Calculated properties

According to DFT-r2SCAN, the (2 1 1) facet of Ni₂₇ZnSi₂₆ (Pm3̄m) (treated as non-magnetic) has a WF of 4.90 eV.
At the r²SCAN+rVV10 level, Y₂AsS (R3̄m) shows a bulk modulus B_0 of 91 GPa.
According to DFT-r2SCAN, BaSn₃O₄ (P3̄) has a theoretical density of 4.07 g/cm3, an energy relative to competing phases of 201 meV per atom and a cohesive energy of 4.59 eV atom⁻¹.
At the DFT-r2SCAN level, ThRu₃B₂ (P6/mmm) shows a bulk modulus B_0 of 243 GPa.
According to DFT-r2SCAN, YAlTeO₆ (P3̄1c) has a calculated E_g of 4.53 eV.
According to DFT-HSE06, Al₂BiP (I4̄2d) has a calculated direct band gap of 1.45 eV.
According to a learned potential, on slabs that it relaxed and DFT didn't, Ba₂VS₄ (P2₁/m) has a mean surface energy γ of the equilibrium morphology (slabs relaxed by ML force field, not by DFT) of 0.445 J/m^2, a relative area of the predominant {hkl} family on the equilibrium crystal shape (ECS), from MLIP-optimized slabs without DFT reoptimization of 34 %, a flatness of the Wulff polyhedron based on surface slabs relaxed only with a machine-learned force field of 1.03, an equilibrium crystal shape (ECS) elongation from MLFF-relaxed slabs without DFT relaxation of 1.08 and a Wulff shape sphericity (MLIP-relaxed slabs, no DFT relaxation) of 0.88.
According to DFT-r2SCAN, TiV₂C₂ (Immm) has a G-modulus of 149 GPa and a Young's modulus E of 363 GPa.
According to DFT-r2SCAN, CePt4B (P6/mmm) has a theoretical density of 15.62 g/cm3, an energy relative to competing phases of 22 meV per atom, a cohesive energy of 6.33 eV atom⁻¹ and an electronic DOS g(E_F) of 0.75 per eV per atom.
At the RPBE level, the (100) surface of TiCuAl (Amm2) shows an E_ad of H using RPBE of -0.49 eV.
At the DFT-r2SCAN level, GdNiGa₃Ge (I4mm) shows a G-modulus of 47 GPa and a Young's modulus E of 121 GPa.
At the DFT-r2SCAN level, the (013) surface of Y2Pd5Ga5 (Pmmm) shows a surface energy γ of 1.22 J/m^2.
According to r²SCAN with the RPA's correction, the neutral N vacancy in Tm₄HfN₅ (I4/m) has a N vacancy formation energy with RPA correction of 4.45 eV.
According to DFT-r2SCAN, Li at an interstitial site in α-SrAl₂O₄ has a volume occupied by a single inserted Li atom of 7.0 Å³ and a Δμ_tot of the cell upon incorporation of a single Li atom of 0.00 μ_B.
At the DFT-r2SCAN level, UPtZn (Pnma) (treated as non-magnetic) shows a theoretical density of 15.28 g/cm3, a cohesive energy of 4.67 eV atom⁻¹ and an electronic DOS g(E_F) of 2.051 per eV per atom.
At the DFT-HSE06 level, MnTa₄C₂S₄ (P2/m) shows a calculated E_g of 0.00 eV.
At the DFT-r2SCAN level, LiCl (P63mc) shows an electronic contribution to the dielectric constant from r2SCAN of 2.41. As measured, LiCl (Fm-3m) has an electronic permittivity of 2.75.
According to DFT-r2SCAN, MgPt₂Ga₂ (P3̄m1) has a formation energy from the elements of -0.75 eV atom⁻¹.
At the DFT-r2SCAN level, the (101̄3) facet of HfMo₂ (P6₃/mmc) shows a surface energy γ of 2.96 J/m^2.
At the DFT-r2SCAN level, BaZn2Si2O7 (Cmcm) shows a theoretical density of 4.30 g/cm3, an energy relative to competing phases of -3 meV per atom and a cohesive energy of 5.51 eV atom⁻¹.
According to DFT-r2SCAN, the (1 1 0) facet of Ag₇CuTa₄Nb₄O₂₄ (I4mm) has a surface energy γ of 1.04 J/m^2.
According to DFT-HSE06, spinel CoCr2O4 (Fd-3m) has a calculated E_g of 3.84 eV. In the lab, it shows a band gap of 2.5 eV (single crystal, 10 K, optical conductivity onset from reflectivity).
At the DFT-r2SCAN level, TaNi₆Ga (P4/mmm) shows a bulk modulus B_0 of 223 GPa.
At the DFT-r2SCAN level, Pd₅PbSi (P4/mmm) shows a formation energy from the elements of -0.50 eV atom⁻¹.
According to the study of doping limits (r²SCAN+rVV10, against HSE06's band edges), Te-I has a CBM energy minus n-type Fermi-level pinning energy of -0.13 eV and a p-type Fermi level limit above E_v of -0.62 eV.
At the DFT-r2SCAN level, Sc₂Si₂O₇ (P1̄) shows a theoretical density of 3.56 g/cm3, an energy relative to competing phases of 77 meV per atom and a cohesive energy of 6.75 eV atom⁻¹. Measurements on Sc2Si2O7 (thortveitite, C2/m) find a density of 3.3 g/cm³.
At the r²SCAN+rVV10 level, GdCuS2 (P21/c) (remark: the magnetic order is undecided) shows a magnetic moment per atom of 0.00 μ_B/atom.
According to DFT-r2SCAN, CsBiF6 (R-3) has a magnetic moment per atom of 0.00 μ_B/atom.
According to RPBE, the (1 0 1) facet of MnP-type WP (Pnma) has an adsorption energy of intact CO₂ (RPBE) of -0.44 eV.
At the DFT-r2SCAN level, V₁₁Cr₄ (P4₂/mnm) shows a calculated E_g of 0.00 eV.
According to DFT-r2SCAN, the (0 1 1) facet of YFe₆Ga₆ (Immm) has a WF of 4.23 eV.
According to DFT-r2SCAN, the (1 1 2) facet of ScMn₂Pt₉ (P4/mmm) has a surface energy γ of 1.95 J/m^2.